Computed values

Calculations on the (11-20) surface of cadmium germanium nitride (CdGeN2) (space group R3m, rhombohedral) (t_film = 5.0 Å) with LDA yield a theoretical direct band gap of 0.587 eV.
Calculations on a neutral oxygen vacancy in nickel oxide (NiO) (space group R-3m, rhombohedral) (supercell of 28 atoms, under oxygen-rich conditions) with PBE (remark: doubtful) yield a defect formation energy of 2.5 eV.
Calculations on a (10-11) slab of ordered Mg0.75Cd0.25 (~7 Å thick, outermost Cd replaced by Au) with PBEsol yield a theoretical VBM–CBM gap of 0.0 eV.
With PBEsol, we obtain for a boron substitutional on carbon in Si2CGe (space group P63mc, hexagonal) (1 out of 8) a density of states N(E) averaged over approximately EF ± 0.4 eV of 0.151 states/eV per atom.
Calculations on a zirconium substitutional on yttrium in B1 yttrium nitride (25% Zr doping) with LDA (remark: doubtful) yield a total spin moment per cell of 0.072 μB and a maximum site-projected spin moment of 0.023 μB.
Measurements on La2O3 (C-form, Ia-3) find an optical gap of 5.6 eV (film, onset of strong absorption, UV absorption edge). Calculations on the (001) surface of hexagonal La2O3 (space group P-3m1) (12.1 Å film) with HSE06 yield a theoretical direct band gap of 5.565 eV.
Calculations on a hafnium substitutional on tantalum (next to 3 S and 4 Se) in PdTa2S4Se2 (space group Cm, monoclinic) (25% Hf doping) with PBE+D3(BJ) yield a lattice constant a of 11.86 Å, a unit-cell parameter b of 3.287 Å, a cell length c of 10.24 Å, a mean dopant–neighbour distance over the 7 closest atoms of 2.631 Å and a relative change in volume per atom of 1.413 %.
With HSE06@PBE, we obtain for Al4GeO8 (space group C2/m, monoclinic) a theoretical direct band gap of 5.966 eV.
Calculations on a neutral indium vacancy (site 3 of 4) in ordered InTe0.25Se0.5S0.25 (space group R3m, rhombohedral) (32-atom host supercell) with PBE+D3 (remark: doubtful) yield a total spin moment per cell of 0.006 μB and a maximum site-projected spin moment of 0.001 μB.
Calculations on a (001)-oriented HfVO4 surface (space group P21, monoclinic) (t_film = 9.9 Å) with vdW-DF-cx yield an ionisation energy of 2.6 eV.
As measured, bulk Sb2Se3 (Pnma) has a band gap of 1.15 eV. With HSE03, we obtain for a sheet of Sb2Se3 (space group Pnma) (2 layers) a theoretical VBM–CBM gap of 1.1 eV.
With MACE-MPA-0 (machine-learned potential), we obtain for Ti3SnO8 (space group R-3, rhombohedral) (remark: doubtful: the cell and its end members may not have kept one structure) an energy of mixing ΔE_mix (reference states: SnO2 and TiO2, both in space group Pa-3) of 9.590 meV atom⁻¹.
Calculations on a hafnium substitutional on lutetium in half-Heusler LuNiSb (1 out of 8) with PBEsol yield a theoretical largest eigenvalue gap in the neighborhood of the Fermi level of 0.312 eV and a theoretical electronic gap between occupied and empty levels of 0.000 eV.
Calculations on the (100) surface of Mg5ZnO6 (space group C2/m) (19.0 Å film) with RPBE yield an E_vac − E_CBM of 1.1 eV.
Experimentally, Se (P3221) has a volume of 27.10 Å³/atom (diffraction). With PBE+D3(BJ), we obtain for trigonal selenium a cell volume per atom of 24 Å^3/atom.
Calculations on a 2D sheet of BiSbS3 (space group R3m, rhombohedral) (2-layer slab) with HSE06@PBE yield a theoretical direct band gap of 1.073 eV.